Compound; Symmetry; Case; Functional; Result; experiment
WRu intermetallic; Pmma; -; PET-OMat-S (machine-learned potential); lowest optical phonon at the zone centre (negative if imaginary) 48.07 cm⁻¹; -
Mg₂Rh₃In intermetallic; Cmmm; -1.5% axial strain in the [100] direction; HSE06 hybrid DFT; lowest optical phonon at the zone centre (negative if imaginary) 94.15 cm⁻¹; -
Ti₂MoGeSi₅; C2; -; PET-MAD-S 1.6 (machine-learned potential); lowest optical phonon at the zone centre (negative if imaginary) 156.5 cm⁻¹; -
PdPt₅ intermetallic; C2/m; -; DFT (PBEsol); lowest optical phonon at the zone centre (negative if imaginary) 71.49 cm⁻¹; -
Rb₂SeBr₄; I4/mmm; +1% (110) biaxial strain; DFT (PBEsol); "lowest optical phonon at the zone centre (negative if imaginary) 26.34 cm⁻¹; mean electronic relative permittivity 3.418; long-wavelength refractive index (mean over directions) 1.849"; -
palladium monogermanide; P2₁3; at 15 GPa; r2SCAN meta-GGA; lowest optical phonon at the zone centre (negative if imaginary) 69.82 cm⁻¹; -
Cs₂LiAgThO₄; Cm; -; HSE06 hybrid DFT; lowest optical phonon at the zone centre (negative if imaginary) 44.67 cm⁻¹; -
MgGeSe₂; P3̄m1; -; DFT (PBEsol); lowest optical phonon at the zone centre (negative if imaginary) 71.36 cm⁻¹; -
WMoIrCo intermetallic; Pmmm; +1.2% (001) biaxial strain; HISS; lowest optical phonon at the zone centre (negative if imaginary) 121.6 cm⁻¹; -
TaNiCu4; F-43m; on the lattice of TaPtCu4; HISS; lowest optical phonon at the zone centre (negative if imaginary) 75.07 cm⁻¹; -
marcasite-type nickel diselenide; -; -; r2SCAN meta-GGA; lowest optical phonon at the zone centre (negative if imaginary) 81.44 cm⁻¹; -
Mg3Hg3Se2S4; Cm; on the lattice of Cd3Hg3Se2S4; PET-MAD-S 1.6 (machine-learned potential); lowest optical phonon at the zone centre (negative if imaginary) 27.27 cm⁻¹; -
In3Al2P4Sb; R3m; -; DFT (PBEsol); lowest optical phonon at the zone centre (negative if imaginary) 28.13 cm⁻¹; -
barium yttrium zirconium oxide Ba₂YZrO₆; C2/m; -; DFT (PBEsol); lowest optical phonon at the zone centre (negative if imaginary) 56.61 cm⁻¹; -
B₄P₂AsSb; Pmm2; -; DFT (PBEsol); lowest optical phonon at the zone centre (negative if imaginary) 133.6 cm⁻¹; -
zinc monosulfide; P3m1; under biaxial strain of +2% in the (112̄0) plane, other dimensions fixed; r2SCAN meta-GGA; "lowest optical phonon at the zone centre (negative if imaginary) 27.93 cm⁻¹; mean electronic relative permittivity 5.428; long-wavelength refractive index (mean over directions) 2.330"; "unstrained ZnS (F-43m): refractive index 2.364 (at 600 nm, minimum deviation in a prism); unstrained ZnS (zincblende, F-43m): electronic permittivity 5.105 (polycrystal, CVD multispectral grade, high-frequency limit)"
HgZn₄S₃Te₂; Imm2; -; PET-OMat-S+D3(BJ) (machine-learned potential); lowest optical phonon at the zone centre (negative if imaginary) 10.30 cm⁻¹; -
BaCdO2; R-3m; -; DFT (PBEsol); "lowest optical phonon at the zone centre (negative if imaginary) 72.71 cm⁻¹; mean electronic relative permittivity 5.326; long-wavelength refractive index (mean over directions) 2.308; birefringence (extraordinary less ordinary index) -0.100"; -
Gd₃CoSn intermetallic; Pm3̄m; -; DFT (PBEsol); lowest optical phonon at the zone centre (negative if imaginary) 59.41 cm⁻¹; -
Sr4Sb2O; I4mm; on the lattice of Sr4Bi2O; r2SCAN meta-GGA; "lowest optical phonon at the zone centre (negative if imaginary) 67.67 cm⁻¹; mean electronic relative permittivity 7.106; long-wavelength refractive index (mean over directions) 2.666"; -
MnIr2; Cmmm; +3.6% uniaxial strain along [010], other dimensions held; SevenNet-l3i5 (machine-learned potential); lowest optical phonon at the zone centre (negative if imaginary) 69.64 cm⁻¹; -
In₂Al₃P₄Sb; R3m; +1% (112̄0) biaxial strain; PET-OMat-S (machine-learned potential); lowest optical phonon at the zone centre (negative if imaginary) 40.63 cm⁻¹; -
Zn₂Cd₂SeTe₃; C2; -; Stillinger-Weber (force field); lowest optical phonon at the zone centre (negative if imaginary) 81.49 cm⁻¹; -
ordered Mg₀.₆Zn₀.₂Cd₀.₂; Imm2; at 1 GPa; PET-OMat-S (machine-learned potential); lowest optical phonon at the zone centre (negative if imaginary) 24.33 cm⁻¹; -